Computed values

With PBE, we obtain for trigonal scandium yttrium nitride (Sc<sub>2</sub>YN<sub>3</sub>) (P-3m1, trigonal) a bulk modulus K of 181 GPa.

With PET-OMat-S (machine-learned potential), we obtain for sanmartinite (ZnWO<sub>4</sub>) an atomic volume of 11.6 Å³/atom. As measured, it has a volume of 11.07 Å³/atom (293 K, diffraction).

With PBEsol, we obtain for monoclinic indium gallium aluminum nitride (In<sub>2</sub>GaAl<sub>3</sub>N<sub>6</sub>) (Cm, monoclinic) (uniaxial strain ε = -1.6% along [010]) a strain energy per atom of 2.469 meV/atom and a uniaxial stress σ (positive in tension) of -3.989 GPa.

With PBE, we obtain for ZnRh2O4 (Fd-3m) (+1% biaxial strain in the (001) plane) an atomic volume of 11.5 Å³/atom. Experiment gives unstrained ZnRh2O4 (Fd-3m) a volume of 11.12 Å³/atom (diffraction).

With PBE+D3(BJ), we obtain for trigonal ordered In<sub>0.75</sub>Ga<sub>0.25</sub>Se (P3m1, trigonal) an atomic volume of 28.2 Å³/atom.

With PBEsol, we obtain for cubic lithium strontium indium phosphide (LiSrIn<sub>3</sub>P<sub>4</sub>) (P-43m, cubic) a CBM effective mass of 0.05 mₑ.

Calculations on LiAg2PS4 (I-42m) with PET-OMat-S (machine-learned potential) yield a polycrystalline shear modulus in the Voigt-Reuss-Hill approximation of 14.35 GPa, a VRH Young's modulus of 38.74 GPa, a C11 of 54.91 GPa, a C12 of 32.36 GPa, a C13 of 38.54 GPa and a C33 of 62.36 GPa.

With PBE, we obtain for β-Li<sub>3</sub>N a mean high-frequency relative permittivity of 5.335, a directionally averaged long-wavelength refractive index of 2.310 and a birefringence (n<sub>e</sub> − n<sub>o</sub>) of 0.171. Measurements on Li3N (P6/mmm) find a refractive index of 2.12 (at 589 nm).

With PET-MAD-S 1.6 (machine-learned potential), we obtain for cubic AlPb<sub>2</sub>PS<sub>6</sub> (Fm-3m, cubic) a formation enthalpy of -0.28 eV per atom.

With SevenNet-l3i5 (machine-learned potential), we obtain for cubic cadmium tin aluminum oxide (CdSnAl<sub>4</sub>O<sub>8</sub>) (F-43m, cubic) a minimum optical phonon frequency ω<sub>min</sub> at the Γ point (imaginary modes negative) of 130.4 cm^-1.

With PBE, we obtain for MnB12CAs (Ima2) an atomic volume of 8.3 Å³/atom.

Calculations on 2H-SiC with LDA yield a computed minimum direct energy gap of 3.885 eV. In the lab, SiC (cubic, F-43m) shows a smallest direct gap of 6.0 eV (300 K).

Calculations on epsilon-Ag3Sn (Pmmn) (+1.2% biaxial strain in the (001) plane) with MACE-MPA-0 (machine-learned potential) yield an atomic volume of 19.7 Å³/atom. As measured, unstrained Ag3Sn (Pmmn) has a volume of 18.49 Å³/atom (diffraction).

With LDA, we obtain for trigonal tin silicide (SnSi<sub>5</sub>) (P-3m1, trigonal) a minimum optical phonon frequency ω<sub>min</sub> at the Γ point (imaginary modes negative) of 43.96 cm^-1.

Calculations on RuCoAl2 (P4/mmm) (+2.25% shear strain between [110] and [001]) with r2SCAN yield a minimum optical phonon frequency ω<sub>min</sub> at the Γ point (imaginary modes negative) of 186.6 cm^-1.

Calculations on orthorhombic ordered Sc<sub>0.5</sub>In<sub>0.5</sub>N (Pmn2<sub>1</sub>, orthorhombic) (uniaxially strained by +2.4% along [001], zero transverse strain) with r2SCAN+D3(BJ) yield a CBM effective mass of 0.34 mₑ.